DFT results

Formula & Symmetry & Case & Theory & Remark & Result & experiment \\
\hline
NaLi$_{2}$InF$_{6}$ & R3 & - & r2SCAN & - & computed band gap 6.08 eV & - \\
MgZn$_{2}$O$_{3}$ & P3m1 & +1.2% uniaxial strain along [11-20] & OFR2 & - & computed band gap 1.16 eV & MgZn2O3 (alloy, P63mc): band gap 3.99 eV (film, optical transmission) \\
V2Ta3Nb2C7 & R3m & - & r2SCAN & - & volume 10.6 Å³/atom & - \\
high-temperature BaSiO$_{3}$ & - & at 6 GPa & r2SCAN & - & volume 14.7 Å³/atom & - \\
Ir5Co7 & P3m1 & - & PBEsol+DMFT & not the ground state & largest lasting moment of a d shell in the paramagnet 0.888 μB; largest instantaneous moment of a d shell 1.655 μB; mass enhancement of the quasiparticles 2.018 & - \\
Ti2Bi & I4/mmm & at 8 GPa & r2SCAN & - & change in volume -7.645 % & - \\
Mg2SrUO6 & R-3 & - & MACE-MPA-0 (machine-learned potential) & - & volume 14.3 Å³/atom & - \\
Co$_{3}$AuAl$_{4}$ & P3m1 & - & HSE12 & - & magnetic moment 0.69 μB/atom & - \\
InGaWO$_{6}$ & P-31c & - & r2SCAN & - & electron effective mass 1.43 m_e & - \\
Au$_{7}$In$_{2}$Ga$_{2}$ & C2/m & - & PBEsol & - & lowest optical phonon at the zone centre (negative if imaginary) 21.49 cm⁻¹ & - \\
TeAs$_{2}$ & P-3m1 & at 0.5 GPa & rev-vdW-DF2 & - & volume 24.8 Å³/atom & - \\
wolframite-type GaTaO$_{4}$ & - & -2% biaxial strain in the (010) plane & HSE06+BSE & - & binding energy of the lowest direct exciton 0.495 eV; refractive index at 589 nm with excitons 2.252 & - \\
fluorite-type GeO$_{2}$ & - & - & r2SCAN & - & formation energy -1.03 eV/atom & GeO2 (phase not stated): formation enthalpy -538 kJ/mol (298 K) \\
NaBiS$_{2}$ & Fddd & - & PBEsol & - & volume 22.9 Å³/atom & - \\
NiZnC$_{4}$N$_{4}$ & P4$_{2}$/mcm & at 6 GPa & mBEEF & - & computed smallest direct gap 3.212 eV & - \\
Zr2PdAuGa2 & P-3m1 & P-3m1 order with 25% unlike pairs & PBEsol & - & volume 17.2 Å³/atom & - \\